Compound, Symmetry, Case, Theory, Remark, Result, experimental value
NiAs-type SnCu, P63/mmc, -1% biaxial strain in the (0001) plane, DFT (PBEsol), -, average volume per atom 18 Å³ per atom, unstrained SnCu (P63/mmc): volume = 19.33 Å³/atom (diffraction)
Cu₂ZnSiS₂Se₂, Fmm2, -3% (001) biaxial strain, hybrid DFT (HSE06), -, calculated minimum direct band gap 2.143 eV; ΔE vs. the undeformed cell 11.26 meV atom⁻¹; mean in-plane stress (negative in compression) -3.123 GPa, -
Na₂Ga₂Se₃Te, C2, -, LAK, -, calculated minimum direct band gap 2.538 eV, -
HfZrO₄, I4̄m2, -0.75% (001) biaxial strain, DFT (r2SCAN), -, a 3.966 Å; lattice parameter c 10.70 Å; mass density 6.587 g/cc; average nearest-neighbor distance 2.052 Å; shortest O nearest-neighbour distance 2.046 Å; maximum first-shell bond length around oxygen 2.169 Å, -
Hf₂IrAg, P4/mmm, -, HISS+SOC, -, electronic density of states near the Fermi level (within about 0.2 eV) 0.394 states/eV per atom; average v_F 3.546 10⁵ m/s, -
YRuAl, P6̄2m, -, PBEsol+DMFT, -, maximum long-time d-shell magnetic moment in the paramagnetic phase 0.061 μB; max. instantaneous d moment 1.442 μB; m*/m_band 1.075, -
BaCrF₆, R3̄m, -, DFT (r2SCAN), -, a 7.354 Å; lattice parameter c 7.103 Å; mass density 4.542 g/cc; average nearest-neighbor distance 1.945 Å; shortest Cr nearest-neighbour distance 1.826 Å; maximum first-shell bond length around chromium 1.826 Å, "a = 7.328, c = 7.137 Å (diffraction)"
Li₃InAl₂S₆, I4̄, using the Li₃InAl₂Se₆ cell parameters, DFT (PBEsol), -, calculated E_gap 2.7 eV, -
CoPdSi, F4̄3m, -, r2SCAN+rVV10, -, average volume per atom 13 Å³ per atom, -
Ti₃NbC₂, R3̄m, -, DFT-LDA, -, average volume per atom 13 Å³ per atom, -
Li₃LaBi₂, P3̄m1, -, SevenNet-l3i5 (machine-learned potential), -, lowest optical phonon frequency at Γ (imaginary shown as negative) 53.24 cm-1, -
Pt₂Au, I4/mmm, -, SCAN+rVV10, -, calculated E_gap 0.0 eV, -
Nb₃Rh, P4/mmm, -, DFT (PBEsol), -, electronic density of states near the Fermi level (within about 0.2 eV) 0.877 states/eV per atom; average v_F 3.869 10⁵ m/s; Hill-averaged shear modulus G_H 71.99 GPa; polycrystalline Young's modulus (Hill) 194.3 GPa; relative energy E_rel (reference: Pm3̄n structure) 51.15 meV atom⁻¹; Poisson's ratio (Voigt–Reuss–Hill average) 0.349, -
VPd₂Cu, P4/mmm, -, hybrid DFT (HSE06), -, bulk modulus B 177 GPa, -
ZnCdSn₂P₂As₂, C2, -, PET-MAD-S 1.6 (machine-learned potential), -, average volume per atom 25 Å³ per atom, -
Cd₂MgS₂Te, Imm2, -, SCAN0, -, calculated minimum direct band gap 2.645 eV, -
NiGe, P4/nmm, -4.5% (110) biaxial strain, PET-MAD-S 1.6 (machine-learned potential), without LO-TO splitting, highest optical phonon frequency at Γ 382 cm-1, -
LaVO₄, I4₁/a, initial symmetry I41/a, DFT (r2SCAN), -, mass density 5.221 g/cc; average nearest-neighbor distance 1.855 Å; a 5.202 Å; lattice parameter c 11.93 Å; minimum distance from V to any other atom 1.723 Å, -
Sc₃Co₆AlIn₂, C2/m, -, DFT (PBEsol), without LO-TO splitting, highest optical phonon frequency at Γ 324 cm-1, -
SrRhGa, P4/nmm, +1.5% biaxial (001) strain at constant perpendicular cell length, hybrid DFT (HSE06), -, calculated E_gap 0.0 eV, -
Li4Se3S, P3m1, -, hybrid DFT (HSE06), without LO-TO splitting, highest optical phonon frequency at Γ 376 cm-1, -
Mg2SeTe, P3m1, -, r2SCAN0, -, calculated E_gap 3.6 eV, -
BaRaZrSnO₆, F4̄3m, -, DFT (PBEsol), -, average volume per atom 15 Å³ per atom, -
Pt₈Sn, I4/mmm, -, DFT (r2SCAN), -, average volume per atom 16 Å³ per atom, -